DFT results

Q: What does PBEsol, at 300 K with vibrations give for ErCd2Ga2 (space group I4/mmm, no. 139)?
A: The vibrationally corrected PBEsol equilibrium volume at 300 K is 20.48 Å3/atom.

Q: What does PBEsol, at 300 K with vibrations give for PaRu2P2 (space group P-3m1, no. 164)?
A: The vibrationally corrected PBEsol equilibrium volume at 300 K is 16.87 Å3/atom.

Q: What does PBEsol, at 300 K with vibrations give for La4Rh3 (space group I-43d, no. 220)?
A: The vibrationally corrected PBEsol equilibrium volume at 300 K is 24.94 Å3/atom.
Experiment gives La4Rh3 (I-43d) a volume of 25.70 Å³/atom (diffraction).

Q: What does PBEsol, at 300 K with vibrations give for LaCr2B6 (space group Immm, no. 71)?
A: The vibrationally corrected PBEsol equilibrium volume at 300 K is 9.47 Å3/atom.

Task: estimate the PBEsol, at 300 K with vibrations result for KBa2BiO (space group P4/mmm).
Answer: vibrationally corrected PBEsol equilibrium volume at 300 K 31.11 Å3/atom

Q: What does PBEsol, at 300 K with vibrations give for Lu3ThSn2C2 (space group P3m1)?
A: The vibrationally corrected PBEsol equilibrium volume at 300 K is 21.11 Å3/atom.

Task: estimate the PBEsol, at 300 K with vibrations result for SrPtP (space group P63/mmc, no. 194).
Answer: vibrationally corrected PBEsol equilibrium volume at 300 K 21.70 Å3/atom

Task: estimate the PBEsol, at 300 K with vibrations result for ScTi2B6 (space group P6/mmm, no. 191).
Answer: vibrationally corrected PBEsol equilibrium volume at 300 K 8.92 Å3/atom

Q: What does PBEsol, at 300 K with vibrations give for B2 YZn (space group Pm-3m, no. 221)?
A: The vibrationally corrected PBEsol equilibrium volume at 300 K is 22.08 Å3/atom.
As measured, it has a volume of 22.56 Å³/atom (diffraction).

Task: estimate the PBEsol, at 300 K with vibrations result for BaTa2O6 (space group P-31m, no. 162).
Answer: vibrationally corrected PBEsol equilibrium volume at 300 K 15.52 Å3/atom

Task: estimate the PBEsol, at 300 K with vibrations result for elpasolite-type K2LiFeF6.
Answer: vibrationally corrected PBEsol equilibrium volume at 300 K 13.30 Å3/atom

Q: What does PBEsol, at 300 K with vibrations give for Nb2SnSb3 (space group Fmm2)?
A: The vibrationally corrected PBEsol equilibrium volume at 300 K is 21.72 Å3/atom.

Task: estimate the PBEsol, at 300 K with vibrations result for LiSi2P3 (space group Imm2, no. 44).
Answer: vibrationally corrected PBEsol equilibrium volume at 300 K 18.95 Å3/atom

Q: What does PBEsol, at 300 K with vibrations give for monoclinic SmNbO4?
A: The vibrationally corrected PBEsol equilibrium volume at 300 K is 12.85 Å3/atom.

Task: estimate the PBEsol, at 300 K with vibrations result for ZrMoC2 (space group P63/mmc, no. 194).
Answer: vibrationally corrected PBEsol equilibrium volume at 300 K 11.26 Å3/atom

Q: What does PBEsol, at 300 K with vibrations give for WPdP8 (space group P-31c, no. 163)?
A: The vibrationally corrected PBEsol equilibrium volume at 300 K is 15.19 Å3/atom.

Task: estimate the PBEsol, at 300 K with vibrations result for BaTaNbO6 (space group P3c1, no. 158).
Answer: vibrationally corrected PBEsol equilibrium volume at 300 K 15.48 Å3/atom

Task: estimate the PBEsol, at 300 K with vibrations result for Ti2Be17 (space group R-3m).
Answer: vibrationally corrected PBEsol equilibrium volume at 300 K 8.82 Å3/atom

Q: What does PBEsol, at 300 K with vibrations give for DyWN2 (space group C2/m, no. 12)?
A: The vibrationally corrected PBEsol equilibrium volume at 300 K is 11.82 Å3/atom.

Task: estimate the PBEsol, at 300 K with vibrations result for CaCu4P2 (space group P42/mnm, no. 136).
Answer: vibrationally corrected PBEsol equilibrium volume at 300 K 14.04 Å3/atom

Task: estimate the PBEsol, at 300 K with vibrations result for Pd3Pb2Se2 (space group R-3m).
Answer: vibrationally corrected PBEsol equilibrium volume at 300 K 21.24 Å3/atom

Q: What does PBEsol, at 300 K with vibrations give for Li3PrBi2 (space group P-3m1, no. 164)?
A: The vibrationally corrected PBEsol equilibrium volume at 300 K is 23.64 Å3/atom.
Measurements on Li3PrBi2 (P-3m1) find a volume of 23.38 Å³/atom (200 K, diffraction).

Task: estimate the PBEsol, at 300 K with vibrations result for Hf2MoB2 (space group P4/mbm, no. 127).
Answer: vibrationally corrected PBEsol equilibrium volume at 300 K 13.14 Å3/atom

Q: What does PBEsol, at 300 K with vibrations give for Mg3V6C2N6 (space group P-31m, no. 162)?
A: The vibrationally corrected PBEsol equilibrium volume at 300 K is 9.52 Å3/atom.